Calculated properties

L10 MnGa in P4/mmm, +1% uniaxial strain along [110] by DFT-LDA (remark: not the ground state) -> net magnetic moment μ 0.00 Bohr magnetons per atom
Pd9Mn7 in I4/mmm by DFT (r2SCAN) (remark: not the ground state) -> net magnetic moment μ 2.01 Bohr magnetons per atom
FeCs2H4 in I4/mmm by DFT (r2SCAN) -> net magnetic moment μ 0.29 Bohr magnetons per atom
CrRh6Ag in P4/mmm by MS-PBEl -> net magnetic moment μ 0.13 Bohr magnetons per atom
uranium oxysulphide in P4/nmm by DFT (PBEsol) -> net magnetic moment μ 0.64 Bohr magnetons per atom
MoBaPO6 in P312 by SCAN -> net magnetic moment μ 0.11 Bohr magnetons per atom
Ni2Pt2CoFe in P-6m2, under 4 GPa pressure by DFT (PBEsol) -> net magnetic moment μ 1.13 Bohr magnetons per atom
TiMnPd6 in P4/mmm by WC -> net magnetic moment μ 0.53 Bohr magnetons per atom
PtFeSe in P-3m1, cell parameters taken from FeNiSe by SOGGA -> net magnetic moment μ 0.94 Bohr magnetons per atom
Fe4CrV in F-43m by SCAN (remark: doubtful) -> net magnetic moment μ 1.89 Bohr magnetons per atom
FeLuSr2O6 in Fm-3m, (001)-plane biaxial strain: -2% by DFT (r2SCAN) (remark: not the ground state) -> net magnetic moment μ 0.30 Bohr magnetons per atom
FeCo2Ni in I-4m2, +0.8% biaxial strain in the (001) plane by DFT-LDA -> net magnetic moment μ 1.52 Bohr magnetons per atom
Zr2Co2Au in Immm by DFT (r2SCAN) -> net magnetic moment μ 0.15 Bohr magnetons per atom
ZnIrCrTi in F-43m, AFM ↑↑↓↓ by DFT (r2SCAN) -> net magnetic moment μ 0.00 Bohr magnetons per atom
ScFeC2 in Amm2 by HSE03 -> net magnetic moment μ 0.52 Bohr magnetons per atom
Cu2Ni7 in P-31m, under 8 GPa pressure by hybrid DFT (HSE06) (remark: doubtful: the cells may be in different spin or electronic states, so their differences needn't come from the stated change) -> net magnetic moment μ 0.60 Bohr magnetons per atom
Ba2LaRuO6 in R-3, +3% uniaxial strain along [0001] by DFT-LDA -> net magnetic moment μ 0.29 Bohr magnetons per atom
CuAgNiCo in Pmm2, -0.5% [001] uniaxial strain by DFT (r2SCAN) -> net magnetic moment μ 0.64 Bohr magnetons per atom
Mg5Ti4Sc in P4/mmm by DFT (r2SCAN) -> net magnetic moment μ 0.45 Bohr magnetons per atom
InSnAu2Co in P3m1, AFM stacking of FM (10-10) layers by DFT (r2SCAN) -> net magnetic moment μ 0.00 Bohr magnetons per atom
Co2FeSi in Fm-3m, +3% uniaxial strain along [111], other dimensions held by MGGAC -> net magnetic moment μ 1.50 Bohr magnetons per atom; vs expt.: unstrained Co2FeSi (Heusler L2_1, Fm-3m): saturation moment per atom 1.5 μB (low temperature magnetometry)
Cu3Au4Co in Pmmm by DFT (r2SCAN) -> net magnetic moment μ 0.26 Bohr magnetons per atom
La2MnPt3As4 in P-4m2, spins ferromagnetic by LAK -> net magnetic moment μ 0.43 Bohr magnetons per atom
manganese tetraboride in Immm, (001)-plane biaxial strain: +0.5% by DFT (r2SCAN) -> net magnetic moment μ 0.13 Bohr magnetons per atom